{"compound": "orthorhombic Cs4HFBr2", "space_group": "Cmmm, orthorhombic", "system": "-3.6% (010) biaxial strain, out-of-plane dimension fixed", "method": "GGA-PBE", "me* [m_0]": 0.69}
{"compound": "rhombohedral ordered LiTa0.5Nb0.5S3", "space_group": "R3, rhombohedral", "system": "-2% (0001) biaxial strain", "method": "GGA-PBE", "hole effective mass (harmonic mean over directions) [m_0]": 0.638, "strain energy [meV atom⁻¹]": 4.902, "half-trace of the in-plane stress tensor (compression negative) [GPa]": -1.975}
{"compound": "trigonal lanthanum oxyselenide (La2O2Se)", "space_group": "P-3m1, trigonal", "method": "GW (G0W0 from PBE)", "calculated bandgap energy [eV]": 3.70}
{"compound": "Ti2Pt2GeSi", "space_group": "R3m", "system": "+2% biaxial strain in the (11-20) plane, other dimensions held", "method": "optB88-vdW", "hole effective mass (harmonic mean over directions) [m_0]": 0.695}
{"compound": "monoclinic ordered LaTa0.5Nb0.5O4", "space_group": "P2, monoclinic", "system": "+1% strain along the [001] axis, no transverse cell relaxation", "method": "MACE-MPA-0+D3(BJ) (machine-learned potential)", "strain energy [meV atom⁻¹]": 0.966, "axial stress under uniaxial loading (tensile positive) [GPa]": 2.253}
{"compound": "trigonal MoSiC2", "space_group": "P3m1, trigonal", "method": "r²SCAN", "remark": "without LO-TO splitting", "highest phonon wavenumber at q = 0 (without LO–TO splitting) [cm-1]": 777}
{"compound": "monoclinic ordered Hf0.75Zr0.25S2", "space_group": "P2/m, monoclinic", "method": "SevenNet-l3i5+D3(BJ) (machine-learned potential)", "cell volume per atom [Å^3/atom]": 21.8}
{"compound": "Zr2AlC MAX phase", "space_group": "P63/mmc", "system": "-1% uniaxial strain along [0001]", "method": "r²SCAN", "DOS near EF (about ±0.2 eV) [states/eV per atom]": 0.315, "strain energy [meV atom⁻¹]": 1.172, "axial stress under uniaxial loading (tensile positive) [GPa]": -2.167}
{"compound": "Ga5As4Sb", "space_group": "I-4m2", "method": "r²SCAN", "hole effective mass (harmonic mean over directions) [m_0]": 0.095}
{"compound": "tetragonal ZrMoC2", "space_group": "P4/mmm, tetragonal", "system": "+1.5% (001) biaxial strain", "method": "MS2", "DOS near EF (about ±0.2 eV) [states/eV per atom]": 0.432, "mean Fermi speed [10⁵ m/s]": 6.235}
{"compound": "orthorhombic chromium monoboride (CrB)", "space_group": "Pnma, orthorhombic", "method": "DFT-LDA", "DOS near EF (about ±0.2 eV) [states/eV per atom]": 0.800}
{"compound": "cubic ordered Mg0.75Cd0.25O", "space_group": "Pm-3m, cubic", "system": "pressurized to 3 GPa", "method": "GGA-PBEsol", "remark": "without LO-TO splitting", "highest phonon wavenumber at q = 0 (without LO–TO splitting) [cm-1]": 585}
{"compound": "trigonal In2GaP3", "space_group": "P3m1, trigonal", "method": "GFN1-xTB (tight binding)", "cell volume per atom [Å^3/atom]": 24.9}
{"compound": "NiAl", "space_group": "R-3m", "experiment": "NiAl (Pm-3m): volume = 11.96 Å³/atom (diffraction)", "method": "MEAM (force field)", "cell volume per atom [Å^3/atom]": 12.8}
{"compound": "tetragonal ordered Mg0.5Hg0.25Zn0.25O", "space_group": "P4/mmm, tetragonal", "method": "MACE-MPA-0 (machine-learned potential)", "lowest zone-center optical phonon frequency (negative if imaginary) [cm-1]": -41.34}
{"compound": "Li6NBi", "space_group": "P-6m2", "method": "RPBE", "calculated bandgap energy [eV]": 0.00}
{"compound": "tetragonal B2Te5", "space_group": "I4/m, tetragonal", "method": "HSE03", "calculated lowest direct bandgap [eV]": 1.271}
{"compound": "GeBi2Te4", "space_group": "R-3m", "system": "at 8 GPa", "experiment": "GeBi2Te4 (R-3m) at ambient pressure: highest zone-centre phonon = 152 cm⁻¹ (single crystal, 300 K, Raman scattering)", "method": "rVV10", "remark": "without LO-TO splitting", "highest phonon wavenumber at q = 0 (without LO–TO splitting) [cm-1]": 163}
{"compound": "ZrNbC2", "space_group": "R-3m", "method": "PET-OMAD-S (machine-learned potential)", "lowest zone-center optical phonon frequency (negative if imaginary) [cm-1]": 169.3}
{"compound": "tetragonal ordered HgS0.8Te0.2", "space_group": "I-4m2, tetragonal", "method": "PET-MAD-S 1.6 (machine-learned potential)", "single-crystal elastic constant C44 [GPa]": 19.19, "Poisson's ratio from the Hill-averaged bulk and shear moduli": 0.381, "polycrystalline longitudinal sound velocity [km s⁻¹]": 3.007, "transverse acoustic velocity vT in polycrystalline form [km s⁻¹]": 1.319, "Debye temperature from elastic constants [K]": 146.3}
{"compound": "tetragonal SrPbTi2O6", "space_group": "I-42m, tetragonal", "system": "+0.5% (001) biaxial strain", "method": "GGA-PBEsol", "unit-cell edge length a [Å]": 5.545, "c-axis lattice parameter [Å]": 7.810, "density [g/cm3]": 6.729, "mean nearest-neighbour distance [Å]": 2.101, "shortest Sr–neighbor distance in the first coordination shell [Å]": 2.668, "longest Sr–X distance (X = first-shell neighbor) [Å]": 2.869}
{"compound": "cubic Ag3NbS4", "space_group": "P-43m, cubic", "method": "DFT-LDA", "hole effective mass (harmonic mean over directions) [m_0]": 0.654, "Hill-averaged shear modulus GH [GPa]": 16.02, "Hill Young's modulus EH [GPa]": 41.69, "single-crystal elastic constant C11 [GPa]": 76.58, "single-crystal elastic constant C12 [GPa]": 14.09}
{"compound": "tetragonal CsLiZnF4", "space_group": "P4/mmm, tetragonal", "system": "pressurized to 4 GPa", "method": "PET-OMAD-S (machine-learned potential)", "cell volume per atom [Å^3/atom]": 14.7}
{"compound": "rhombohedral Cr2AlNbS6", "space_group": "R3, rhombohedral", "method": "GGA-PBE", "DOS near EF (about ±0.2 eV) [states/eV per atom]": 0.301, "spin polarisation near the Fermi level [%]": -72.59, "maximum local spin moment [Bohr magnetons]": 2.617}
{"compound": "wurtzite copper(I) chloride", "space_group": "P63mc, hexagonal", "system": "+3% (0001) biaxial strain, out-of-plane dimension fixed", "experiment": "unstrained CuCl (F-43m): highest zone-centre phonon = 166 cm⁻¹ (4.2 K, inelastic neutron scattering)", "method": "GFN1-xTB (tight binding)", "remark": "without LO-TO splitting", "highest phonon wavenumber at q = 0 (without LO–TO splitting) [cm-1]": 236}
{"compound": "AlAg", "space_group": "R-3m", "method": "SevenNet-0 (machine-learned potential)", "cell volume per atom [Å^3/atom]": 17.0}
{"compound": "indium arsenide (InAs)", "system": "-2% (001) biaxial strain", "experiment": "unstrained InAs (F-43m): band gap = 0.35 eV (298 K)", "method": "r2SCAN+D4", "calculated bandgap energy [eV]": 0.16}
{"compound": "monoclinic ordered CuIn0.5Al0.5O2", "space_group": "C2/m, monoclinic", "method": "DFT-LDA", "shortest O–neighbor distance in the first coordination shell [Å]": 1.818, "longest O–X distance (X = first-shell neighbor) [Å]": 2.165}
{"compound": "monoclinic platinum diarsenide (PtAs2)", "space_group": "C2/c, monoclinic", "system": "lattice fixed to that of NiAs2", "experiment": "unstrained PtAs2 (Pa-3): band gap = 0.8 eV (polycrystal, thermal gap, approximate, sintered sample, from 700-1000 K data, resistivity vs temperature)", "method": "HSE", "calculated bandgap energy [eV]": 1.04}
{"compound": "W2MoO9", "space_group": "P-3m1", "system": "+3% uniaxial strain along [0001]", "method": "r²SCAN", "calculated bandgap energy [eV]": 0.59}
{"compound": "trigonal MgSi2", "space_group": "P-3m1, trigonal", "method": "MACE-MPA-0 (machine-learned potential)", "remark": "without LO-TO splitting", "highest phonon wavenumber at q = 0 (without LO–TO splitting) [cm-1]": 384}
{"compound": "hexagonal AuHg3", "space_group": "P63/mmc, hexagonal", "method": "PBE+D4", "remark": "doubtful", "DOS near EF (about ±0.2 eV) [states/eV per atom]": 0.342}